a Rb2PtH6(110) slab in Fm-3m, no. 225 (11.9 Å slab) was studied in r²SCAN, where its E_surf equals 0.22 J/m^2. a Rb2MnHgCl6(100) slab in Fm-3m, no. 225 (7.2 Å slab) was studied in HISS (remark: not the ground state; doubtful: the run may have ended in a false, metastable or unconverged electronic or spin state), where its electron affinity equals 5.68 eV. Within r²SCAN, a neutral Pd-on-Ge antisite defect (next to 3 Nb and 6 Pd) in NbPdGe in P-62m, no. 189 (supercell size: 27 atoms) is found to have an average DOS within approximately ±0.4 eV of the Fermi level of 0.628 states/eV per atom. A 2D form of Ga2TeSe in C2/m, no. 12 (thickness of 3 layers) was studied in HSE12, where its ionisation energy equals 5.58 eV. KNO2 in P21/c, no. 14 was studied in HSE06, where its lattice constant a equals 4.583 angstrom, its cell parameter along the b axis equals 9.563 angstrom, its cell length c equals 7.303 angstrom, its D_calc equals 1.888 g/cm³, its mean NN distance equals 1.631 angstrom and its lattice angle β of the conventional cell equals 110.7 deg. When it is measured, a = 4.401, b = 9.597, c = 6.982 Å (neutron powder diffraction, on the paper's own axes). When KNO2 (monoclinic, Cm) is measured, the density is 1.915 g/cm³. a Mg3BN3(110) slab in P4/mmm, no. 123 (6.5 Å slab) was studied in TPSS, where its electron affinity equals 3.05 eV. Within PBEsol, the (100) surface of RbGdTe4 in P4/nbm (6.8 Å film) is found to have a mean NN distance of 2.986 angstrom, a distance between the top and bottom atomic planes of the slab of 5.560 angstrom and a shortest interatomic distance d_min of 2.789 angstrom. a Sr4SbTe2Cl(100) slab in I4/mmm, no. 139 (16.3 Å slab) was studied in HSE06, where its computed E_g^dir equals 1.752 eV. Within HSE06, a neutral Te interstitial in Ni6AlTe2 in Cm (36-atom cell, from the pure elements) (remark: doubtful: it includes the strain energy of another functional's geometry) is found to have a formation energy of 1.87 eV. Within HSE06, Pd3InAs in P1, no. 1 is found to have an average DOS within approximately ±0.4 eV of the Fermi level of 0.297 states/eV per atom. Within OFR2, O-site S (4-fold site) in PbO2 in Pnma, no. 62 (12.5% S doping) (remark: doubtful: the average over energy may be far from the value at the Fermi level itself, and can even change the other way) is found to have an average DOS within approximately ±0.4 eV of the Fermi level of 0.173 states/eV per atom. Within LAK, a HgS(100) slab in Pmn21, no. 31 (15.3 Å slab) is found to have an ionisation energy of 5.75 eV. In the lab, HgS (phase not stated) shows an ionisation energy of 5.9 eV (photoelectric threshold). a MgZn3O4(010) slab in P21/m, no. 11 (7.5 Å slab) was studied in r²SCAN, where its computed energy band gap equals 0.73 eV. As measured, Mg0.25Zn0.75O (alloy, wurtzite, P63mc) has a band gap of 3.8 eV (film, 300 K, optical absorption). RhNi3Pt in Cm was studied in r²SCAN, where its computed energy band gap equals 0.00 eV. Within PBEsol, a Mn3Co7(101) slab in P4/mmm, no. 123 (7.2 Å slab) (remark: not the ground state; doubtful) is found to have an E_surf of 3.21 J/m^2. Within r²SCAN, W2MoCo3 in Pmm2, no. 25 is found to have a lattice constant a of 2.671 angstrom, a cell parameter along the b axis of 3.537 angstrom, a cell length c of 8.239 angstrom, a D_calc of 13.66 g/cm³, a mean NN distance of 2.545 angstrom and a shortest interatomic distance d_min of 2.509 angstrom.